Within r2SCAN, Co<sub>3</sub>NiV<sub>2</sub>Si<sub>6</sub> [Fmm2] is found to have a formation energy of -0.44 eV/atom.
Within optPBE-vdW, KNa<sub>2</sub>P [Fm-3m] is found to have a volume of 23.6 Å³/atom.
Within GW (G0W0 from r2SCAN), Cd<sub>5</sub>SeTe<sub>4</sub> [I-4] is found to have a calculated smallest direct gap of 1.524 eV. In the lab, Cd5SeTe4 (alloy, F-43m) shows a band gap of 1.43 eV (photoluminescence).
Na<sub>2</sub>MnSnTe<sub>4</sub> [P-4] was studied in PBEsol, where its electron effective mass equals 0.65 m_e.
Within r2SCAN, Zn<sub>2</sub>Cd<sub>5</sub>Te<sub>7</sub> [Imm2] is found to have a bulk modulus of 43 GPa.
LiAgPb2I6 [R3] (at 2 GPa) was studied in PBEsol (remark: without LO-TO splitting), where its highest zone-center phonon equals 247 cm-1.
Within r2SCAN, Zn<sub>4</sub>RhNi [I4/mmm] is found to have a resistivity at 300 K of 8.4 μΩ cm.
Y<sub>4</sub>Te<sub>3</sub> [R-3m] was studied in PBEsol (remark: without LO-TO splitting), where its highest zone-center phonon equals 190 cm-1.